optB88-vdW run on orthorhombic GeS (Pnma) finished: directional harmonic mean hole mass ⟨1/mh*⟩⁻¹ = 0.504 m_e; vs lab value: hole mass 1.59 m_e (orthorhombic layered, along b, 77 K, ARPES)
PBEsol run on InAlGaAs3 (C222_1) finished: directional harmonic mean hole mass ⟨1/mh*⟩⁻¹ = 0.092 m_e, shear modulus (VRH average) = 35.14 GPa, VRH-averaged elastic modulus E = 89.39 GPa, highest zone-center phonon frequency of the computed cell = 342.2 cm⁻¹, mixing enthalpy with respect to I-4m2 InGa2As3 and I-4m2 InAl2As3 = 2.166 meV per atom
r2SCAN run on ScInN2 (R-3m) finished: directional harmonic mean hole mass ⟨1/mh*⟩⁻¹ = 0.433 m_e
PBE run on HfTi2SnO8 (Imm2) finished: directional harmonic mean hole mass ⟨1/mh*⟩⁻¹ = 2.133 m_e, mixing enthalpy with respect to Immm HfTi3O8 and Immm HfSn3O8 = 16.93 meV per atom
rev-vdW-DF2 run on PdSeO3 (P2_1/m) finished: directional harmonic mean hole mass ⟨1/mh*⟩⁻¹ = 2.160 m_e
rSCAN run on ordered In0.5Al0.5Te (P-6m2) finished: directional harmonic mean hole mass ⟨1/mh*⟩⁻¹ = 0.309 m_e
PBE run on AlGa2B3P6 (Cm) finished: directional harmonic mean hole mass ⟨1/mh*⟩⁻¹ = 0.291 m_e, shear modulus (VRH average) = 75.36 GPa, VRH-averaged elastic modulus E = 181.6 GPa, highest zone-center phonon frequency of the computed cell = 706.7 cm⁻¹, mixing enthalpy with respect to R3m GaBP2 and R3m AlBP2 = 0.367 meV per atom, ν (Hill average) = 0.205
PBEsol run on Hf3Ge3N4O6 (Amm2) (remark: doubtful) finished: directional harmonic mean hole mass ⟨1/mh*⟩⁻¹ = 0.829 m_e